Calculated properties

Q: What does optPBE-vdW give for ZrPtSi [Pnma] (+2.4% uniaxial strain along [100])?
A: The volume per atom is 17 Å³/atom.
Experimentally, unstrained ZrPtSi (Pnma) has a volume of 16.17 Å³/atom (295 K, diffraction).

Q: What does PET-OMAD-S (machine-learned potential) give for intermetallic CoIr3 [Pm-3m] (under biaxial strain of -1.2% in the (001) plane)?
A: The volume per atom is 13 Å³/atom.

Task: estimate the PBEsol result for TiSe [Pnma] (+1.6% uniaxial strain along [001]).
Answer: volume per atom 17 Å³/atom
When unstrained TiSe (Pnma) is measured, the volume is 17.56 Å³/atom (diffraction).

Task: estimate the r²SCAN+D3(BJ) result for Pt2SnS4Se2 [P3m1] (under biaxial strain of -0.75% in the (0001) plane).
Answer: volume per atom 21 Å³/atom

Q: What does PBEsol give for InTlLaSbSe4 [P2/m]?
A: The volume per atom is 29 Å³/atom.

Task: estimate the r²SCAN result for scheelite-type scandium vanadate.
Answer: volume per atom 10 Å³/atom
As measured, ScVO4 (I41/amd) has a volume of 11.72 Å³/atom (diffraction).

Task: estimate the MACE-MPA-0 (machine-learned potential) result for SnBaSb2O8 [C2/m].
Answer: volume per atom 17 Å³/atom

Task: estimate the BEEF-vdW result for intermetallic Zr2CrRh [Cmmm].
Answer: volume per atom 18 Å³/atom

Q: What does r²SCAN give for CaCsClBr2 [Cmcm]?
A: The volume per atom is 35 Å³/atom.

Q: What does MACE-MPA-0 (machine-learned potential) give for intermetallic Co2Pd2Ni3 [Cm]?
A: The volume per atom is 12 Å³/atom.

Q: What does PBEsol give for MnBSn [P21/m]?
A: The volume per atom is 13 Å³/atom.

Task: estimate the r²SCAN result for Pb3STeSe [C2/m] (under biaxial strain of -2.4% in the (100) plane).
Answer: volume per atom 30 Å³/atom

Task: estimate the LDA result for L12 Pd3Fe (-0.8% uniaxial deformation along [110]).
Answer: volume per atom 14 Å³/atom

Q: What does TM give for silicon phosphide [Pnnm] (under 8 GPa)?
A: The volume per atom is 16 Å³/atom.
In experiments on SiP (Cmc21) at ambient pressure, the volume is 20.64 Å³/atom (293 K, diffraction).

Task: estimate the r²SCAN result for CuAgSe3 [C2].
Answer: volume per atom 22 Å³/atom

Task: estimate the PBEsol result for AgGdOS [P4/nmm].
Answer: volume per atom 17 Å³/atom